With DFT-r2SCAN, we obtain for InAlP2 (P3m1, #156) (+3% biaxial strain in the (0001) plane) an ε⊥ (normal to the (0001) plane) of -1.355 %.
With SevenNet-0 (machine-learned potential), we obtain for ZrPdNiGe (F-43m) (remark: doubtful: the cell is unstable against strain in DFT) an elastic stiffness c11 of 117.7 GPa, an elastic stiffness c12 of 148.9 GPa and an elastic stiffness c44 of -219.3 GPa.
Calculations on ZrNbV4 (F-43m, #216) (+0.5% uniaxial strain along [111]) with DFT-PBEsol yield an atomic volume of 15.3 Å3/atom.
Calculations on Fe3O4 (Fd-3m, #227) with DFT-PBEsol (remark: doubtful: the run may have ended in a false, metastable or unconverged electronic or spin state; without LO-TO splitting) yield an ω_max(Γ) of 625 cm^-1. In the lab, it shows a highest zone-centre phonon of 670 cm⁻¹ (cubic spinel (above Verwey transition), single crystal, 150 K, polarized Raman scattering).
With DFT-PBEsol, we obtain for TaO (P4/nmm, #129) a near-Fermi-level density of states (DOS, window half-width ≈ 0.2 eV) of 0.608 states/eV per atom and an average vF of 4.025 10⁵ m/s.
With DFT-HSE06, we obtain for Ba2RhPd (R3m, #160) a calculated energy band gap of 0.00 eV.
With DFT-HSE06, we obtain for Ca2Rh6GaSnGe2 (P-6m2, #187) (remark: doubtful: the cell and its end members may not have kept one structure) a CaRh3GaGe–CaRh3SnGe mixing energy (P-6m2 endmembers as reference) of 3.136 meV atom⁻¹.
With rigid-ion Morse (force field), we obtain for rutile SnO2 (P42/mnm, #136) (+1.6% uniaxial strain along [110], other dimensions held) (remark: without LO-TO splitting) an ω_max(Γ) of 836 cm^-1. When unstrained SnO2 (rutile, P42/mnm) is measured, the highest zone-centre phonon is 777 cm⁻¹ (single crystal, B2g mode).
Calculations on MgHgGe2As4 (I-4) (+1.2% uniaxial strain along [001]) with DFT-r2SCAN yield an a of 5.938 Å, a length of lattice vector c of 11.37 Å, a mass per unit volume of 5.547 g/cm³, a nearest-neighbor distance averaged over all atoms of 2.492 Å, a shortest bond length from As to its first coordination sphere of 2.446 Å and a longest As bond length in the first coordination shell of 2.654 Å.
Calculations on Sc3Au2Pt (P4/mmm, #123) with SevenNet-0 (machine-learned potential) yield a Voigt–Reuss–Hill shear modulus of 12.46 GPa, a polycrystalline Young's modulus (Hill) of 36.00 GPa, an elastic stiffness c11 of 111.5 GPa, an elastic stiffness c12 of 104.5 GPa, an elastic stiffness c13 of 103.3 GPa and an elastic stiffness c33 of 122.0 GPa.
With PET-OMAD-S (machine-learned potential), we obtain for CdO (P42/mnm, #136) a bulk modulus K of 91 GPa. Experimentally, CdO (monteponite, Fm-3m) has a bulk modulus of 148 GPa (isothermal).
With r2SCAN+SOC, we obtain for TiTaAlC (P63mc) a near-Fermi-level density of states (DOS, window half-width ≈ 0.2 eV) of 0.333 states/eV per atom.
With r2SCAN+D3(BJ)-ATM, we obtain for Al2TeS (C2/m, #12) a static dielectric constant κ of 7.9.
With PET-OMat-S (machine-learned potential), we obtain for AgTe2 (C2/c, #15) an atomic volume of 27.5 Å3/atom.
Calculations on infinite-layer SrCuO2 with DFT-PBEsol yield a lowest optical phonon frequency at Γ (imaginary shown as negative) of 147.0 cm^-1.
Calculations on InAl4As3P2 (Imm2, #44) with DFT-PBEsol yield an atomic volume of 22.8 Å3/atom.